According to r²SCAN-L, zinc-blende AlP in F-43m has a formation enthalpy of -0.7 eV atom⁻¹. Measurements on AlP (F-43m) find a formation enthalpy of -0.852 eV/atom (298 K). At the revTPSS level, Er in P6_3/mmc shows a V/N of 30 Å3/atom. As measured, it has a volume of 30.50 Å³/atom (43 K, diffraction). At the vdW-DF-cx level, CoP3 in Im-3 shows a bulk modulus B0 of 160 GPa. Experimentally, it has a bulk modulus of 152 GPa (skutterudite). At the PBE+U level, orthorhombic WTe2 (remark: the highest polar mode's) shows a transverse optical phonon frequency at the Γ point of 165 cm^-1. According to optB88-vdW, orthorhombic perovskite LaGaO3 has a bulk modulus B0 of 162 GPa. Experiment gives it a bulk modulus of 172 GPa (isothermal equation of state from diffraction to 2.2 GPa). At the vdW-DF3-opt2 level, Rb2TeI6 in Fm-3m shows a V/N of 43 Å3/atom. According to r²SCAN0, gamma-Si3N4 in Fd-3m has a calculated Eg^dir of 6.01 eV. When Si3N4 (Fd-3m) is measured, the band gap is 4.8 eV (cubic spinel, powder, soft X-ray absorption and emission spectroscopy). According to B3LYP, AlB2-type CrB2 in P6/mmm has an a-axis lattice constant of 2.989 Å and a length of lattice vector c of 3.146 Å. Experiment gives it a = 2.969 Å (hexagonal). According to revPBE, wurtzite AlN has a maximum Gamma-point phonon wavenumber with the LO-TO correction of 872 cm^-1. Experiment gives AlN (P63mc) a zone-centre LO phonon of 912 cm⁻¹ (hexagonal, single crystal, E1, infrared spectroscopy). According to optB88-vdW, Ba(IO3)2·H2O in C2/c has a formation enthalpy of -1.2 eV atom⁻¹. When Ba(IO3)2·H2O (C2/c) is measured, the formation enthalpy is -1337 kJ/mol for Ba(IO3)2(H2O), or -1.155 eV/atom (monoclinic, 298 K). At the B3LYP level, LiYbW2O8 in P2/c shows a magnetization M of 0.1 μB per atom. According to r²SCANh, CoPS3 in C2/m has a μ_spin(Co) of 2.56 μ_B. When CoPS3 (C2/m) is measured, the ordered moment is 3.5 μB (monoclinic layered, single crystal, for Co, 10 K, single-crystal neutron diffraction). At the revPBE+D3 level, Ca3Al2Si3O12 in Ia-3d (remark: of the electrons alone, at long wavelengths) shows an optical index n of 1.79 and a birefringence of 0.000. Experimentally, Ca3Al2Si3O12 (Ia-3d) has a refractive index of 1.734 (at 589 nm). According to vdW-DF3-opt2, L21 Co2MnSi has a μ_spin(Co) of 1.07 μ_B and a μ_spin(Mn) of 2.87 μ_B. Experiment gives Co2MnSi (Fm-3m) an ordered moment of 0.75 μB (Heusler, for Co) and an ordered moment of 3.6 μB (L21, for Mn). According to PBEsol, CaFeSi2O6 hedenbergite has a high-frequency dielectric constant ε∞ of 5.02. According to revTPSS, wurtzite-stannite Cu2CdGeS4 has a V/N of 20 Å3/atom. Measurements on Cu2CdGeS4 (Pmn21) find a volume of 19.85 Å³/atom (diffraction).